Formula	Space group	System	observed	Theory	Remark	IP [eV]
SrCd2Sb2	-	(11-20) film, about 9 Å thick, with P for the outermost Sb	-	HSE06 hybrid DFT	-	3.94
rhombohedral CdCl2	#166	free-standing 2D crystal, 2 layers	-	HSE06@PBE	-	8.92
tetragonal AgGaS2	-	(110)-oriented surface, 5.9 Å film	-	DFT-LDA	-	6.20
trigonal Si2GeSn	#156	(11-20)-oriented surface, 4.0 Å film, hydrogen-capped	-	DFT (PBE)	-	5.42
wurtzite SnC	-	(11-20)-oriented surface, 5.3 Å film, hydrogen-capped	-	PBE+D3(BJ)	-	4.94
orthorhombic Cd2SnO4	-	(010)-oriented surface, 10.0 Å film	-	DFT (PBE)	-	5.92
2H-WTe2	#194	free-standing 2D crystal, 3 layers	-	PBE+rVV10L	-	4.66
WMoTe4	Pmma	sheet, 1 layer	-	DFT-LDA	-	5.05
rhombohedral B2NP	#160	(11-20)-oriented surface, 5.8 Å film	-	DFT (PBEsol)	-	5.36
rhombohedral YAlN2	#160	(11-20)-oriented surface, 6.8 Å film	-	DFT (PBEsol)	-	3.58
Cd4As2S	P3m1	(11-20) surface, 11.1 Å film	-	r2SCAN meta-GGA	-	5.09
trigonal In2NP	#156	(11-20)-oriented surface, 3.9 Å film	-	HSE06 hybrid DFT	-	5.93
rutile TiO2	P42/mnm	(001) surface, 5.8 Å film	ionisation energy 7.36 eV (single crystal, (001) face, photoelectron spectroscopy)	HSE06 hybrid DFT	-	7.78
cubic C	#227	(110)-oriented surface, 3.8 Å film, hydrogen-capped	-	r2SCAN+D3(BJ)-ATM	-	3.90
monoclinic ZrO2	-	(010)-oriented surface, 7.8 Å film	-	PBE0@PBE	-	5.13
Ga2InP2As	Imm2	(010) surface, 12.0 Å film	-	DFT (PBE)	-	5.02
monoclinic NaLaCd4P4	#10	(100)-oriented surface, 21.0 Å film	-	DFT (PBE)	-	4.26
rhombohedral GaAl4PSb4	#160	(11-20)-oriented surface, 6.4 Å film	-	DFT (PBE)	-	4.80
monoclinic GaAl3PAs3	#8	(010)-oriented surface, 8.0 Å film	-	r2SCAN meta-GGA	-	5.65
orthorhombic W2S3Se	#31	free-standing 2D crystal, 2 layers	-	r2SCAN+rVV10	doubtful	5.73
monoclinic In4Se3S	#6	free-standing 2D crystal, 1 layer	-	r2SCAN+D3(BJ)	doubtful	6.29
tetragonal Bi2O2Te	#139	(101)-oriented surface, 11.3 Å film	-	PBE+D3(BJ)	-	4.09
orthorhombic GaAl2P2As	#44	(010)-oriented surface, 11.8 Å film	-	DFT (PBE)	-	5.31
hexagonal BAs	#194	free-standing 2D crystal, 2 layers	-	DFT-LDA	-	5.22
tetragonal BaSrBiCl	#123	(110)-oriented surface, 13.2 Å film	-	DFT (PBEsol)	-	3.29
BiSbTe3	-	free-standing 2D crystal	-	HSEsol	-	5.62
monoclinic Mg2ZnSi3N6	#8	(010)-oriented surface, 13.8 Å film	-	HSE06@PBE	-	5.50
Cd5S2Se2Te	I-4m2	(100) surface, 4.3 Å film	-	DFT (PBEsol)	-	5.38
rhombohedral Li4CdP2	#166	(11-20)-oriented surface, 4.4 Å film	-	HSE06@PBE	-	4.29
wurtzite AlN	#186	(11-20)-oriented surface, 4.7 Å film	AlN (P63mc): ionisation energy 9.5 eV (air-exposed epitaxial film, unchanged after sputter and anneal, synchrotron ARUPS)	HSE03	-	5.99
trigonal MgHg2S3	#156	(11-20)-oriented surface, 8.2 Å film	-	r2SCAN meta-GGA	-	6.11
orthorhombic ZnSiN2	Pna21	(100) surface, 10.5 Å film	-	DFT-LDA	-	5.60